## delta-CsPbI3 (space group Pnma)
RPBE results
E_f: -1.06 eV/atom
measured: formation enthalpy = -538.9 kJ/mol (solution calorimetry in DMSO)

## Cr2GeC MAX phase (space group P63/mmc)
PBE0 results
E_f: 0.06 eV/atom

## KOH (space group No. 14)
r2SCAN+D3 results
E_f: -1.49 eV/atom
measured: KOH (P21/m): formation enthalpy = -424.7 kJ/mol (298 K)

## euclase (BeAlSiO4(OH))
optB88-vdW results
E_f: -2.79 eV/atom
measured: formation enthalpy = -2533 kJ/mol (euclase, 298 K)

## OsGe2 (space group No. 12)
DFT-HSE06 results
E_f: -0.17 eV/atom

## Ba2B10O17 (space group No. 2)
revTPSS results
remark: it relaxed far from the starting structure
E_f: -2.57 eV/atom

## spinel MnFe2O4 (space group No. 227)
r2SCAN+U results
E_f: -1.83 eV/atom
measured: formation enthalpy = -1230 kJ/mol, or -1.82 eV/atom (298 K, thermochemical tables)

## SnF4 (space group No. 139)
r2SCAN, corrected for spin-orbit coupling results
E_f: -2.62 eV/atom
measured: formation enthalpy = -1188 kJ/mol (298.15 K)

## calcite-type FeCO3
PBE+U results
E_f: -1.72 eV/atom
measured: formation enthalpy = -740.57 kJ/mol (siderite, 298 K)

## K2O2 (space group No. 64)
MACE-MPA-0 (a learned potential that was trained on PBE), at its own relaxed structure and not DFT's results
E_f: -1.00 eV/atom
measured: formation enthalpy = -495.8 kJ/mol (298 K)

## B2 RuAl (space group Pm-3m)
MS2 results
E_f: -0.68 eV/atom
measured: formation enthalpy = -120 kJ/mol, or -0.64 eV/atom

## YAg2 (space group I4/mmm)
DFT-PBEsol results
E_f: -0.35 eV/atom
measured: formation enthalpy = -79.8 kJ/mol (high-temperature direct synthesis calorimetry)